When a $\mathrm{Co_{Fe}}$ center in bcc Fe [Im$\bar{3}$m, No. 229] (1 in 32) is calculated with PBE, the lattice constant a is 2.833 Å, the mean distance from the doped site to its 8 nearest neighbours is 2.450 Å and the change in volume per atom is 0.342 %.
We ran PBEsol on WTiN [P3m1, No. 156] and found that its lattice constant a is 2.979 Å and its lattice constant c is 4.654 Å.
We ran PBEsol on a $\mathrm{I_{Te}}$ center (site 2 of 2) in Ge$_{2}$TeSe [R3m, No. 160] (1 in 8) and found that its lattice constant a is 4.049 Å, its lattice constant c is 40.68 Å, its mean distance from the doped site to its 6 nearest neighbours is 3.081 Å and its change in volume per atom is 0.536 %.
We ran PBE on paraelectric NbLiO$_{3}$ and found that its lattice constant a is 5.221 Å, its lattice constant c is 13.79 Å, its density is 4.524 g/cm³, its mean distance to the nearest neighbour is 1.987 Å and its mean distance from Nb to its 6 nearest neighbours is 1.996 Å. In the lab, it shows a = 5.138, c = 13.499 Å (diffraction). In the lab, NbLiO3 (trigonal 3m, R3c) shows a density of 4.64 g/cm³ (single crystal).
When rock-salt LiBr [Fm-3m] is calculated with r2SCAN, the lattice constant a is 5.480 Å, the density is 3.505 g/cm³, the mean distance to the nearest neighbour is 2.740 Å and the shortest distance between two atoms is 2.740 Å. Experimentally, LiBr (Fm-3m) has a = 5.5 Å (rock-salt, powder X-ray diffraction) and a density of 3464 kg/m³, or 3.464 g/cm³ (298 K).
We ran rVV10 on GeSb$_{2}$S$_{2}$Te$_{2}$ [R3m, No. 160] and found that its lattice constant a is 4.140 Å and its lattice constant c is 40.03 Å.
We ran PBEsol on hexagonal YH$_{3}$O$_{3}$ [P6$_{3}$/m, No. 176] and found that its lattice constant a is 6.227 Å, its lattice constant c is 3.490 Å, its density is 3.965 g/cm³, its mean distance to the nearest neighbour is 1.180 Å and its mean distance from Y to its 15 nearest neighbours is 2.532 Å. Measurements on it find a = 6.24, c = 3.53 Å (Y(OH)3 type) and a density of 3.81 g/cm³ (hexagonal).
When Zn$_{2}$SrAs$_{2}$ [P$\bar{3}$m1, No. 164] is calculated with PBE, the lattice constant a is 4.261 Å and the lattice constant c is 7.308 Å. When Zn2SrAs2 (P-3m1) is measured, a = 4.223, c = 7.268 Å (powder X-ray diffraction).
We ran r2SCAN on a $\mathrm{Hg_{Ga}}$ center in GaCuS$_{2}$ [R$\bar{3}$m, No. 166] (1 in 7) and found that its lattice constant a is 3.562 Å, its lattice constant c is 17.42 Å, its mean distance from the doped site to its 6 nearest neighbours is 2.709 Å and its change in volume per atom is 2.259 %.
When PdTe$_{2}$ [P$\bar{3}$m1, No. 164] is calculated with PBEsol, the lattice constant a is 4.034 Å and the lattice constant c is 5.086 Å. When it is measured, a = 4.037, c = 5.132 Å (merenskyite).
We ran PBE on a $\mathrm{Cl_{O}}$ center (next to 1 Cu, 1 Ga and 2 In) in GaInCu$_{2}$O$_{4}$ [Pnnm, No. 58] (12.5% Cl) and found that its lattice constant a is 5.805 Å, its lattice constant b is 11.89 Å, its lattice constant c is 3.165 Å, its mean distance from the doped site to its 4 nearest neighbours is 2.581 Å and its change in volume per atom is 6.164 %.
When a $\mathrm{Bi_{Sn}}$ center (next to 4 Ge) in Sn$_{2}$Ge$_{5}$Si [R3m, No. 160] (25% Bi) is calculated with r2SCAN, the lattice constant a is 4.162 Å, the lattice constant c is 41.87 Å, the mean distance from the doped site to its 4 nearest neighbours is 2.810 Å and the change in volume per atom is 2.976 %.